{"formula": "orthorhombic ZrSi₂", "sg": "Cmcm", "xc": "r²SCAN", "average volume per atom [Å³ per atom]": 16.8, "experiment": "volume = 16.79 Å³/atom (diffraction)"}
{"formula": "triclinic Cs₄Al₂O₄(O₂)", "sg": "P1̄", "xc": "r²SCAN", "average volume per atom [Å³ per atom]": 21.6}
{"formula": "Tl2GaGe3SiBO12", "sg": "I-4", "xc": "r²SCAN", "average volume per atom [Å³ per atom]": 14.8}
{"formula": "hexagonal Ti₃Si", "sg": "P6₃/mmc", "xc": "r²SCAN", "average volume per atom [Å³ per atom]": 15.4}
{"formula": "monoclinic HgCd₂ZnSb₄", "sg": "Pc", "xc": "HSE06", "average volume per atom [Å³ per atom]": 28.1}
{"formula": "monoclinic Sc₄Zr₂SiS₅", "sg": "C2/m", "xc": "r²SCAN", "average volume per atom [Å³ per atom]": 18.3}
{"formula": "monoclinic BeSn(PO₄)₂", "sg": "C2", "xc": "r²SCAN", "average volume per atom [Å³ per atom]": 10.9}
{"formula": "tetragonal NbVO₅", "sg": "P4/n", "xc": "r2SCAN+U", "average volume per atom [Å³ per atom]": 13.2}
{"formula": "orthorhombic La₃Sb₂Te", "sg": "Immm", "xc": "r2SCAN+rVV10", "average volume per atom [Å³ per atom]": 34.5}
{"formula": "trigonal MoBSe₃", "sg": "P3̄m1", "xc": "r2SCAN+rVV10", "average volume per atom [Å³ per atom]": 18.8}
{"formula": "PdBi4", "sg": "P4/mmm", "xc": "r2SCAN+rVV10", "average volume per atom [Å³ per atom]": 28.4}
{"formula": "tetragonal YbPt₂AuB", "sg": "P4mm", "xc": "r²SCAN", "average volume per atom [Å³ per atom]": 16.2}
{"formula": "LiAlSiS4", "sg": "C2221", "xc": "r2SCAN+rVV10", "average volume per atom [Å³ per atom]": 21.4}
{"formula": "wurtzite NH₄F", "xc": "rev-vdW-DF2", "average volume per atom [Å³ per atom]": 10.3, "experiment": "volume = 10.17 Å³/atom (diffraction)"}
{"formula": "hexagonal Zr₄BeB₇", "sg": "P6̄m2", "xc": "r²SCAN", "average volume per atom [Å³ per atom]": 10.6}
{"formula": "tetragonal Co₄Pt₅", "sg": "I4/mmm", "xc": "r²SCAN", "average volume per atom [Å³ per atom]": 13.6}
{"formula": "monoclinic BiNbO₄", "sg": "C2/c", "xc": "r2SCAN+rVV10", "average volume per atom [Å³ per atom]": 13.0, "experiment": "BiNbO4 (P-1): volume = 13.55 Å³/atom (diffraction)"}
{"formula": "orthorhombic Sc₃Al₈Ge", "sg": "Pmmm", "xc": "r²SCAN", "average volume per atom [Å³ per atom]": 17.1}
{"formula": "tetragonal Sr₂Rh", "sg": "I4/m", "xc": "r²SCAN", "average volume per atom [Å³ per atom]": 31.7}
{"formula": "monoclinic NiPSe₃", "sg": "C2/m", "xc": "r2SCAN+rVV10", "average volume per atom [Å³ per atom]": 21.5}
{"formula": "orthorhombic Sc₄Sb₃Se", "sg": "Cmmm", "xc": "r²SCAN", "average volume per atom [Å³ per atom]": 24.2}
{"formula": "ZnGa4ON4", "sg": "P3m1", "xc": "r²SCAN", "average volume per atom [Å³ per atom]": 11.5}
{"formula": "cubic LiSc₂Au", "sg": "F4̄3m", "xc": "r²SCAN", "average volume per atom [Å³ per atom]": 18.0}
{"formula": "triclinic Ce₂AuP₂O", "sg": "P1̄", "xc": "r²SCAN", "average volume per atom [Å³ per atom]": 20.5, "experiment": "Ce2AuP2O (C2/m): volume = 20.25 Å³/atom (293 K, diffraction)"}
{"formula": "orthorhombic LiMg₄MnTi₁₈N₂₄", "sg": "Immm", "xc": "r²SCAN", "average volume per atom [Å³ per atom]": 9.5}
{"formula": "rhombohedral TiVC₂", "sg": "R3̄m", "xc": "PBEsol", "average volume per atom [Å³ per atom]": 9.3}
{"formula": "cubic Rb₂WO₃(TeO₃)", "sg": "P2₁3", "xc": "HSE06", "average volume per atom [Å³ per atom]": 16.9}
{"formula": "orthorhombic HoNbO₃", "sg": "Pma2", "xc": "r2SCAN+U", "average volume per atom [Å³ per atom]": 12.6}
{"formula": "orthorhombic Sn₃SbTe₂", "sg": "Immm", "xc": "r2SCAN+rVV10", "average volume per atom [Å³ per atom]": 30.3}
{"formula": "Ba6Gd2Mo3O18", "sg": "R-3", "xc": "r²SCAN", "average volume per atom [Å³ per atom]": 15.0}
{"formula": "Zr3CdO", "sg": "Pm-3m", "xc": "r²SCAN", "average volume per atom [Å³ per atom]": 18.0}
{"formula": "Ca3Al2Ge2", "sg": "Immm", "xc": "r²SCAN", "average volume per atom [Å³ per atom]": 24.8}